{"formula": "ordered Sn₀.₅Ge₀.₂₅Si₀.₂₅O₂", "sg": "#6", "xc": "r2SCAN", "theoretical band gap Eg [eV]": 2.29}
{"formula": "BiSbSe₂Te", "case": "2D sheet, 2L, θ = 180°, Se atop Te", "xc": "HSEsol", "theoretical band gap Eg [eV]": 0.98}
{"formula": "ordered W₀.₅Mo₀.₅Se₀.₅S₀.₅Te", "sg": "#156", "case": "m/n superlattice, m = 1, n = 1", "xc": "GW (G0W0 from PBE)", "remark": "doubtful", "theoretical band gap Eg [eV]": 0.79}
{"formula": "ordered GeS₀.₂₅Se₀.₂₅Te₀.₅", "sg": "#6", "xc": "GW (G0W0 from PBE)", "theoretical band gap Eg [eV]": 0.72}
{"formula": "molybdenum(IV) telluride", "case": "2D sheet, double layer, 180° relative rotation, Te facing a hollow of the other layer", "xc": "HSE06", "theoretical band gap Eg [eV]": 1.58}
{"formula": "Sb₂Se₂Te", "case": "2D sheet", "xc": "HSE06", "theoretical band gap Eg [eV]": 1.08}
{"formula": "Eu2STe", "sg": "P4/mmm", "xc": "PBEsol", "theoretical band gap Eg [eV]": 0.00}
{"formula": "HfZnO₃", "sg": "#167", "xc": "PBE0@PBE", "theoretical band gap Eg [eV]": 6.05}
{"formula": "SnSTe", "case": "2D sheet, bilayer, 0° twist, Te atop Sn", "xc": "LDA", "theoretical band gap Eg [eV]": 0.00}
{"formula": "SnSe2", "case": "sheet", "xc": "PBE+D3(BJ)", "theoretical band gap Eg [eV]": 0.78}
{"formula": "ordered W₀.₅Mo₀.₅S₂", "sg": "#187", "xc": "HSE03", "theoretical band gap Eg [eV]": 1.21, "lab value": "W0.5Mo0.5S2 (alloy, P63/mmc): band gap = 1.4 eV (photoluminescence at ambient conditions)"}
{"formula": "ZnCd₂SeSTe", "sg": "#25", "case": "m/n superlattice, m = 1, n = 1", "xc": "PBEsol", "theoretical band gap Eg [eV]": 0.37}
{"formula": "WS2", "case": "sheet, two layers, turned 180°, S over W", "xc": "optB88-vdW", "theoretical band gap Eg [eV]": 1.43}
{"formula": "ZrS2", "case": "sheet, two layers, parallel, S over a deeper S", "xc": "HSEsol", "theoretical band gap Eg [eV]": 1.75}
{"formula": "GeBi₂Te₄", "case": "2D sheet, 2L, θ = 0°, Te aligned over a deeper Te atom", "xc": "HSE06@PBE", "theoretical band gap Eg [eV]": 0.96}
{"formula": "indium(II) telluride", "case": "2D sheet, parallel-stacked bilayer with Te in the hollow position", "xc": "HSE06", "theoretical band gap Eg [eV]": 1.63}